DFT results

r2SCAN predicts that intermetallic FeIrCuZn (F-43m) has a volume of 13.0 Å³/atom.
r2SCAN predicts that intermetallic Sc5Ag4In (P4/mmm) (+2.25% biaxial strain in the (001) plane) has a volume of 20.8 Å³/atom.
PET-MAD-S 1.6 (machine-learned potential) gives intermetallic CaYAg2Ga4 (Amm2) a volume of 19.5 Å³/atom.
PBEsol predicts that NiAs-type AlP (P63/mmc) has a volume of 15.9 Å³/atom.
LDA predicts that the nickel gold telluride Ni2AuTe6 (P-31m) has a volume of 22.5 Å³/atom.
r2SCAN predicts that intermetallic Rh3CuAl2 (P3m1) has a volume of 13.5 Å³/atom.
HSE06 gives the potassium copper phosphide K5CuP2 (R-3m) a volume of 29.4 Å³/atom.
SevenNet-l3i5 (machine-learned potential) predicts that Ti3Pd3Ge2Si (Imm2) has a volume of 17.5 Å³/atom.
r2SCAN gives the gallium aluminum nitride Ga5Al3N8 (Amm2) a volume of 11.0 Å³/atom.
PET-OMat-S (machine-learned potential) predicts that Nb2NiAs (P21/m) has a volume of 15.7 Å³/atom.
PBEsol predicts that SnSeO5 (C2/c) (at 6 GPa) has a volume of 13.1 Å³/atom.
r²SCAN+D3(BJ) predicts that carbon dioxide (P42/mnm) (at 1.5 GPa) has a volume of 12.5 Å³/atom. As measured, CO2 (Pa-3) at ambient pressure has a volume of 14.82 Å³/atom (150 K, diffraction).
PET-OMat-S (machine-learned potential) predicts that the cesium rubidium technetium oxide CsRb2TcO4 (I-4) has a volume of 23.8 Å³/atom.
rVV10 predicts that chlorogermane (Cmc21) (+2% biaxial strain in the (001) plane) has a volume of 15.8 Å³/atom.
HSE06 predicts that Pb2GeO4 (I4/mmm) has a volume of 13.6 Å³/atom.
LDA predicts that fcc Ar (Fm-3m) (+1.6% biaxial strain in the (111) plane) has a volume of 30.7 Å³/atom.
PBEsol gives Rh5Pd (P-3m1) a volume of 13.7 Å³/atom.
rVV10 gives germanium disulfide (P42/nmc) (+1% uniaxial strain along [001]) a volume of 22.9 Å³/atom. In the lab, unstrained GeS2 (I-42d) shows a volume of 22.88 Å³/atom (diffraction).
SevenNet-l3i5 (machine-learned potential) predicts that the hafnium vanadium chromium nitride Hf2VCr2N5 (R3m) has a volume of 9.9 Å³/atom.
PBEsol predicts that intermetallic Co3CuNi4 (P4/mmm) has a volume of 10.5 Å³/atom.
BEEF-vdW gives Na2CuBr4 (Cmmm) a volume of 29.0 Å³/atom.
r2SCAN predicts that A15 Nb3Al (Pm-3n) (-0.5% uniaxial strain along [001]) has a volume of 17.4 Å³/atom.
PBEsol gives the cobalt nickel vanadium sulfide Co4NiVS8 (R3m) (+3% biaxial strain in the (0001) plane) a volume of 14.6 Å³/atom.
r2SCAN predicts that intermetallic ScNi3Ga2 (P63/mmc) has a volume of 13.4 Å³/atom.
CHGNet 0.3.0 (machine-learned potential) predicts that the molybdenum iridium oxide Mo2IrO6 (P-3m1) (at 7.5 GPa) (remark: not the ground state) has a volume of 10.2 Å³/atom.
PBEsol predicts that intermetallic Ca8Ir (Fm-3m) has a volume of 37.3 Å³/atom.
MACE-MPA-0 (machine-learned potential) predicts that intermetallic Ti2Ta5 (I4/mmm) has a volume of 17.8 Å³/atom.
PET-OMAD-S (machine-learned potential) gives the indium aluminum antimonide In5AlSb6 (P3m1) a volume of 33.7 Å³/atom.
HSE06 predicts that intermetallic RuCu4Ag4 (I4/mmm) has a volume of 15.0 Å³/atom.
rev-vdW-DF2 predicts that W4Se5Te3 (P3m1) (+2% biaxial strain in the (0001) plane) has a volume of 23.1 Å³/atom.
LDA gives C34H24S2 (C2/c) a volume of 9.2 Å³/atom. In experiments on C34H24S2 (C2/c), the volume is 10.10 Å³/atom (93 K, diffraction).
PET-OMat-S (machine-learned potential) gives the lanthanum ruthenium selenide La5RuSe4 (I4/m) a volume of 28.5 Å³/atom.